DFT results

Crystal, Symmetry, System, Theory, Result, experiment
V2SeS, P-6m2, -, r2SCAN+rVV10, largest atomic moment 2.26 μB; magnetisation 0.00 T; lead of parallel spins over the best other order -309 meV per magnetic atom, -
CsPtSb, P-6m2, -, DFT (r2SCAN), density 7.13 g/cm³; cohesive energy 3.42 eV/atom; states at Fermi level 0.92 per eV per atom, -
MnAuF6, I4/mmm, -, r2SCAN+U, largest atomic moment 3.15 μB; magnetisation 0.00 T; lead of parallel spins over the best other order -19 meV per magnetic atom, -
CaSiO2(OH)2, Cc, -, r2SCAN+rVV10, bulk modulus 86 GPa; shear modulus 50 GPa; Young's modulus 126 GPa, -
NiMn3Fe4O12, R32, -, r2SCAN+U, net moment 0.0 μB/atom, -
BPO4, P2/c, -, GW (G0W0@r2SCAN), theoretical band gap 11.0 eV, -
RaPdI4, P21/c, -, r2SCAN+rVV10, volume 38 Å³/atom, -
NaMnPd2O6, C2, -, r2SCAN+U, energy of formation -1.2 eV/atom, -
AuAsTe, Pca2_1, -, optB88-vdW, volume 27 Å³/atom, -
Lu3ScTe6, C2/m, -, r2SCAN+rVV10, volume 32 Å³/atom, -
NbSBr, F-43m, -, r2SCAN+rVV10, energy of formation -1.3 eV/atom, -
LaPS, Pnma, -, DFT (PBE), energy of formation -1.6 eV/atom, -
NbVF6, Fm-3m, -, DFT (r2SCAN), shear modulus 29 GPa; Young's modulus 79 GPa, -
AgPdMoCl6, P312, -, r2SCAN+U+rVV10, net moment 0.0 μB/atom, -
Rb2Al2H3, C2/m, start: r²SCAN, GW (G0W0@r2SCAN), theoretical band gap 1.3 eV, -
TiMnRh2, P4/mmm, -, DFT (r2SCAN), net moment 1.2 μB/atom, -
Te3Cl2, P2_1/c, -, r2SCAN+D4, volume 34 Å³/atom, volume 30.26 Å³/atom (diffraction)
Fe2O3, Pbca, -, r2SCAN+U, bulk modulus 208 GPa, "Fe2O3 (corundum type, R-3c): bulk modulus 225 GPa (Birch-Murnaghan fit, K' fixed at 4)"
Ba3Fe2O8, C2/m, -, r2SCAN+U, volume 16 Å³/atom, -
rock-salt RbBr, Fm-3m, -, hybrid DFT (HSE06), theoretical band gap 5.5 eV, "band gap 7.2 eV (rock salt, mostly low-temperature values)"
YNi2Zn7, P6/mmm, -, DFT (r2SCAN), energy of formation -0.3 eV/atom, -
BaMn2Sb2, I4/mmm, -, r2SCAN+rVV10, density 5.91 g/cm³; energy above competing phases -92 meV/atom; cohesive energy 3.69 eV/atom, -
BaAcScHfO6, R3, -, hybrid DFT (HSE06), energy of formation -3.5 eV/atom, -
RbBrO3, R3m, -, hybrid DFT (HSE06), theoretical band gap 5.4 eV, -